## aluminum thiophosphate (space group P-42c, tetragonal)
rev-vdW-DF2 results
V/N: 26.2 Å3/atom
observed: AlPS4 (P222): volume = 23.99 Å³/atom (diffraction)

## YHS (space group P-6m2, hexagonal)
r2SCAN+D4 results
V/N: 15.0 Å3/atom